Compound & Space group & Case & Theory & Remark & Cell volume per atom [A^3/atom] & experimental value \\
\hline
tetragonal ordered Ge$_{0.5}$Si$_{0.5}$O$_{2}$ & I4$_{1}$md & +0.5% strain applied along the [110] axis & rigid-ion Morse (force field) & - & 8.9 & - \\
cubic VRb$_{4}$S$_{4}$ & P$\bar{4}$3m & biaxially strained by +1% in the (110) plane & MACE-MPA-0 (machine-learned potential) & - & 32.9 & - \\
tetragonal PtFe$_{6}$Mn & P4/mmm & - & DFT (PBEsol) & doubtful & 11.2 & - \\
rhombohedral SnGe$_{4}$S$_{2}$Se$_{3}$ & R3m & biaxially strained by +1% in the (10$\bar{1}$0) plane & DFT (LDA) & - & 21.5 & - \\
w-BN & P63mc & +3% uniaxial strain along [0001] & DFT (PBE) & - & 6.1 & unstrained BN (F-43m): volume 5.91 Å³/atom (diffraction) \\
hexagonal Si (silicon) & P6$_{3}$/mmc & - & DFT (PBE) & - & 14.5 & Si (Fd-3m): volume 20.02 Å³/atom (298 K, diffraction) \\
trigonal ordered Ge$_{0.75}$Si$_{1.25}$C & P3m1 & at a pressure of 1.5 GPa & GFN1-xTB (tight binding) & - & 15.5 & - \\
orthorhombic Re$_{2}$YSiC & Cmcm & biaxially strained by +2% in the (001) plane & SevenNet-0 (machine-learned potential) & - & 16.0 & - \\
wurtzite cadmium telluride & P6$_{3}$mc & at a pressure of 1.5 GPa & PET-OMat-S+D3(BJ) (machine-learned potential) & - & 33.5 & CdTe (F-43m) at ambient pressure: volume 34.01 Å³/atom (diffraction) \\
trigonal ordered InAs$_{0.5}$P$_{0.5}$ & P3m1 & - & DFT (PBEsol) & - & 26.8 & - \\
half-Heusler BiNiSc & - & - & MACE-MPA-0 (machine-learned potential) & - & 20.5 & - \\
TiMo2 & Fmmm & - & MACE-MPA-0 (machine-learned potential) & - & 15.8 & - \\